trigonal ZnI₂ (zinc iodide) (P-3m1, no. 164) / BEEF-vdW / volume 36.0 A^3/atom
SiS2 (Pna21), +0.75% biaxial strain in the (001) plane / HSE06 / volume 22.7 A^3/atom; vs lab value: unstrained SiS2 (I-42d): volume 21.34 Å³/atom (diffraction)
orthorhombic Hf₂ZrTiO₈ (Imm2, no. 44) / PBEsol / volume 11.9 A^3/atom
tetragonal CuAg₂VTe₄ (P-42m, no. 111) / r2SCAN / volume 30.2 A^3/atom
cubic Ca₆InGaO₂ (Fm-3m, no. 225) / HSE06 / volume 22.6 A^3/atom
Cu3Au-type Ni₃In, ε_[001] = +1.2%, uniaxial / r2SCAN / volume 12.7 A^3/atom
tetragonal Zr₄TiZn (P4/mmm, no. 123) / MACE-MPA-0 (machine-learned potential) (remark: doubtful: it relaxed to a cell whose proportions differ from the given one's by over 8%) / volume 20.8 A^3/atom
monoclinic TaNbRuCu (P2/m, no. 10) / PBEsol / volume 15.0 A^3/atom
monoclinic ordered BBr₀.₅I₂.₅ (Pm, no. 6), at 4 GPa / PBEsol+D3(BJ) / volume 26.9 A^3/atom
Zr2Nb2AlGa (Cmcm) / r2SCAN+SOC / volume 19.2 A^3/atom
CsCl-type RhIn / optB88-vdW / volume 17.2 A^3/atom; vs lab value: volume 16.32 Å³/atom (diffraction)
monoclinic Au₄CuIn (C2/m, no. 12) / r2SCAN / volume 17.2 A^3/atom